Computed values

| crystal | symmetry | case | theory | remark | result | expt. |
|---|---|---|---|---|---|---|
| rock-salt MgSe | - | +1.2% [001] uniaxial strain | r2SCAN+D3(BJ) | - | energy relative to the unstrained cell 1.020 meV/atom; uniaxial stress, positive in tension 1.333 GPa | - |
| Y2ScInN4 | Cmmm | - | vdW-DF | - | hole mass (harmonic mean over directions) 0.372 m_e | - |
| MgBiO3 | R-3 | -2% biaxial strain in the (10-10) plane | PBEsol | - | energy relative to the unstrained cell 7.777 meV/atom; mean in-plane stress, positive in tension -4.647 GPa | - |
| Te2Se | R3m | at 1.5 GPa | r2SCAN+D3(BJ) | - | volume 29 Å³/atom | - |
| Zn3AsClI2 | Pm, #6 | - | PET-OMAD-S+D3(BJ) (machine-learned potential) | - | shear modulus (Hill average) 13.66 GPa; Young's modulus (Hill average) 36.12 GPa; Poisson's ratio (Hill average) 0.322; longitudinal speed of sound in a polycrystal 3.231 km/s; transverse speed of sound in a polycrystal 1.657 km/s; elastic Debye temperature 184.9 K | - |
| SiAsH | R3m | - | PET-OMAD-S+D3(BJ) (machine-learned potential) | doubtful: it relaxed to a cell whose proportions differ from the given one's by over 8% | formation energy 0.0 eV/atom | - |
| ordered Hg0.4Zn0.6S0.8Se0.2 | R3m, #160 | - | r2SCAN | - | volume 23 Å³/atom | - |
| YAlSe3 | R3m | - | DD-RSH-CAM | - | calculated smallest direct gap 3.080 eV | - |
| AgAl | Cmme, #67 | - | HSE06 | doubtful | density of states within about 0.2 eV of the Fermi level 0.219 states/eV per atom | - |
| LaPdZnGe2 | I-4m2, #119 | - | PET-MAD-S 1.6 (machine-learned potential) | - | bulk modulus 86 GPa | - |
| 2H-Ag | - | (11-20)-plane biaxial strain: +2% | HSE06 | - | volume 18 Å³/atom | unstrained Ag (P63/mmc): volume = 17.81 Å³/atom (diffraction) |
| ordered LiSrP0.5As0.5 | P-6m2, #187 | same cell size and shape as Li2Ba2PAs | r2SCAN | - | mean distance to the nearest neighbour 2.895 Å; mean distance from the Sr site to its 12 nearest neighbours 3.432 Å | - |
| SrZn2AgGa | I4mm, #107 | - | r2SCAN | - | density of states within about 0.2 eV of the Fermi level 0.452 states/eV per atom; Drude plasma energy (mean over directions) 5.376 eV; Drude plasma energy (in the basal plane) 5.337 eV; Drude plasma energy (along c) 5.452 eV; resistivity times mean free path, ρλ (mean over directions) 13.26 10⁻¹⁶ Ω m²; resistivity times mean free path, ρλ (in the basal plane) 12.29 10⁻¹⁶ Ω m² | - |
| Sn3Si6C | Imm2, #44 | - | PET-OMat-S (machine-learned potential) | - | lowest optical phonon at the zone centre (negative if imaginary) 56.50 cm⁻¹ | - |
| NbSbP2O10 | P4mm, #99 | (001)-plane biaxial strain: +0.8% | r2SCAN | - | lattice constant a 6.493 Å; lattice constant c 3.920 Å; density 4.388 g/cm³; mean distance to the nearest neighbour 1.628 Å; shortest distance from Nb to its first shell of neighbours 1.779 Å; longest distance from Nb to its first shell of neighbours 2.141 Å | - |
| Hf3PtSe8 | P-3m1, #164 | (0001)-plane biaxial strain: -1.6% | rVV10 | without LO-TO splitting | highest zone-center phonon frequency 225 cm-1 | - |
| GaAlN2 | R-3m | - | LDA | - | calculated smallest direct gap 2.404 eV | - |
| ordered Hg0.6Zn0.4Te | I-4m2, #119 | uniaxial [001] strain of +2.4%, laterally clamped | BEEF-vdW | doubtful: the result may have an error that comes from the set-up or the analysis | lowest optical phonon at the zone centre (negative if imaginary) -62.02 cm⁻¹ | - |
| GaSeF | R3m, #160 | 6 GPa | r2SCAN+D3(BJ) | - | calculated smallest direct gap 3.284 eV | - |
| 2H-WTe2 | P63/mmc, #194 | - | optB88-vdW | - | calculated band gap 0.9 eV | WTe2 (1T', 6-layer polytype): band gap = 0.06 eV (quantum spin Hall monolayer on bilayer graphene/6H-SiC, scanning tunneling spectroscopy) |
| Si6GeC5 | P31m | +4.5% shear strain between [1-100] and [0001] | LDA | - | calculated band gap 1.4 eV | - |
| YNiB2 | Amm2, #38 | 6 GPa | r2SCAN | - | volume 13 Å³/atom | - |
| RhCu2 | Fd-3m, #227 | - | HSE06 | - | calculated band gap 0.0 eV | - |
| Ga4Al2N4SbP | Cm, #8 | - | PBEsol | - | density of states within about 0.4 eV of the Fermi level 0.138 states/eV per atom; shear modulus (Hill average) 57.18 GPa; Young's modulus (Hill average) 147.7 GPa; highest zone-centre vibration of the computed cell 656.4 cm⁻¹; Poisson's ratio (Hill average) 0.291; Vickers hardness (empirical estimate) 8.635 GPa | - |
| B2NP | Pmc21 | - | GAM | doubtful | static dielectric constant 10 | - |
| Cs2CdZnP2 | P-6m2 | - | HSE06 | - | density 4.499 g/cm³; mean distance to the nearest neighbour 2.925 Å; lattice constant a 4.305 Å; lattice constant c 11.62 Å; mean distance from the Cs site to its 12 nearest neighbours 3.824 Å | - |
| V2Pd | P4/nmm, #129 | 6 GPa | HSE06 | doubtful: the k-mesh, or the interpolation on it, may be too coarse; without LO-TO splitting | highest zone-center phonon frequency 366 cm-1 | - |
| In2Al2NP3 | C2 | - | DD-RSH-CAM | - | calculated smallest direct gap 1.344 eV | - |
| CaMnF6 | R-3 | - | HISS | without LO-TO splitting | highest zone-center phonon frequency 677 cm-1 | - |
| CuGeAs2 | I-42d | - | r2SCAN | - | elastic constant C33 100.4 GPa; elastic constant C44 23.94 GPa; Poisson's ratio (Hill average) 0.381 | - |
| Hf2Ti2C | P-3m1, #164 | same cell size and shape as Hf2Ti2O | HSE06 | - | calculated band gap 0.0 eV | - |
| Sn4P5N3 | R3 | - | r2SCAN | - | volume 17 Å³/atom | - |